Calculated properties

With MACE-MPA-0 (machine-learned potential), we obtain for Mn4AuZn3 (P4/mmm) an energy of formation of 0.03 eV per atom. Calculations on Mo4SSe7 (Cm) with DFT-LDA yield a theoretical smallest direct gap of 1.115 eV. Calculations on a 2D sheet of SiP with r2SCAN+D3(BJ) yield a theoretical smallest direct gap of 2.201 eV. With SevenNet-l3i5 (machine-learned potential), we obtain for tetragonal PbTiSr2O6 (P4/mmm, #123) (remark: without LO-TO splitting) a top optical phonon of 704 cm⁻¹. Calculations on trigonal Se (P3_121, #152) with PET-OMat-S+D3(BJ) (machine-learned potential) yield a volume of 25.3 Å³ per atom. When it is measured, the volume is 26.10 Å³/atom (diffraction). Calculations on Pd3Ru3GeSi2 (P-6) with DFT (PBE) yield an energy of formation of -0.33 eV per atom. Calculations on PdIn (R-3m) with DFT (PBEsol) yield a volume of 17.7 Å³ per atom. With SCAN, we obtain for rhombohedral ZnCoO2 (R-3m, #166) (initial space group R-3m) a largest spin moment on one atom of 2.659 μB. With r2SCAN meta-GGA, we obtain for cubic Sn3Y (Pm-3m, #221) a volume of 25.9 Å³ per atom. Calculations on a 2D sheet of GeBiSbTe4 (-1% in-plane biaxial strain) with PET-OMAD-S (machine-learned potential) yield a lowest optical phonon at the zone centre (negative if imaginary) of 30.70 cm⁻¹. With revPBE, we obtain for Si3C2Ge (Imm2) (-0.8% uniaxial strain along [100]) a density of states within about 0.2 eV of the Fermi level of 0.134 states/eV per atom. Calculations on MoIr (Pm-3m) with r2SCAN meta-GGA yield a density of states within about 0.2 eV of the Fermi level of 1.821 states/eV per atom, a mean Fermi velocity of 4.230 10⁵ m/s and an energy relative to the P-3m1 structure of 228.4 meV/atom.